{"formula": "CdKP", "sg": "P4/nmm", "xc": "r2SCAN meta-GGA", "theoretical direct band gap [eV]": 1.05}
{"formula": "Cu2PbBr6", "sg": "P21", "xc": "r²SCAN+rVV10", "theoretical direct band gap [eV]": 0.79}
{"formula": "HfFeF6", "sg": "P-1", "xc": "r²SCAN+U", "theoretical direct band gap [eV]": 3.40}
{"formula": "MgTlCsSe2", "sg": "I-4m2", "xc": "HSEsol", "theoretical direct band gap [eV]": 0.95, "crystallographic density Dx [g cm⁻³]": 5.19, "energy above the lowest-energy combination of other phases [meV atom⁻¹]": 356}
{"formula": "Cl6O4F8", "sg": "P-1", "xc": "HSE06 hybrid DFT", "theoretical direct band gap [eV]": 3.05}
{"formula": "VFeCuO5", "sg": "C2/c", "xc": "r²SCAN+U", "theoretical direct band gap [eV]": 1.34}
{"formula": "Mg(SO3F)2·H2O", "sg": "P2/c", "xc": "HSE06+D3", "theoretical direct band gap [eV]": 7.88, "crystallographic density Dx [g cm⁻³]": 2.26, "energy above the lowest-energy combination of other phases [meV atom⁻¹]": 32}
{"formula": "MnMgSe2", "sg": "P-4m2", "xc": "r2SCAN meta-GGA", "theoretical direct band gap [eV]": 2.93}
{"formula": "RbSr2ReO6", "sg": "P-1", "xc": "r2SCAN meta-GGA", "theoretical direct band gap [eV]": 2.30}
{"formula": "β-barium hexafluorozirconate", "xc": "HSE06 hybrid DFT", "theoretical direct band gap [eV]": 8.87, "crystallographic density Dx [g cm⁻³]": 4.69, "energy above the lowest-energy combination of other phases [meV atom⁻¹]": -4}
{"formula": "lithium gallium oxide", "sg": "P41212", "xc": "r2SCAN meta-GGA", "theoretical direct band gap [eV]": 3.99, "lab value": "LiGaO2 (Pna21): band gap 5.6 eV (powder, optical band gap)"}
{"formula": "ZrTeCl2", "sg": "Pnma", "xc": "HSE06 hybrid DFT", "theoretical direct band gap [eV]": 1.37}
{"formula": "AlCdLiP2", "sg": "P-4m2", "xc": "HSE06 hybrid DFT", "theoretical direct band gap [eV]": 1.92}
{"formula": "Cs4AsI", "sg": "I41/amd", "xc": "HSE06 hybrid DFT", "theoretical direct band gap [eV]": 0.69}
{"formula": "Co2SbOF5", "sg": "P-1", "xc": "r²SCAN+U", "theoretical direct band gap [eV]": 3.35}
{"formula": "Ga4NiCuS8", "sg": "P1", "xc": "r2SCAN meta-GGA", "theoretical direct band gap [eV]": 0.35}
{"formula": "CaAl2O7B2", "sg": "R32", "xc": "HSE06 hybrid DFT", "theoretical direct band gap [eV]": 6.53}
{"formula": "Si2NHCl6", "sg": "Cm", "xc": "HSE06 hybrid DFT", "theoretical direct band gap [eV]": 6.92}
{"formula": "Zr2N2Se", "sg": "P63/mmc", "xc": "HSE06 hybrid DFT", "theoretical direct band gap [eV]": 2.49}
{"formula": "barium platinate", "sg": "P63/mmc", "xc": "HSE06 hybrid DFT", "theoretical direct band gap [eV]": 3.84, "crystallographic density Dx [g cm⁻³]": 8.27}
{"formula": "ZrK2S3", "sg": "P21/m", "xc": "HSE06 hybrid DFT", "theoretical direct band gap [eV]": 2.36}
{"formula": "HfSiTe4", "sg": "Cmc21", "xc": "HSE06 hybrid DFT", "theoretical direct band gap [eV]": 0.91}
{"formula": "tantalum dioxybromide", "sg": "Cmcm", "xc": "HSE06 hybrid DFT", "theoretical direct band gap [eV]": 2.90}
{"formula": "Sr2Mg2ON2", "sg": "R-3m", "xc": "HSE06 hybrid DFT", "theoretical direct band gap [eV]": 3.31}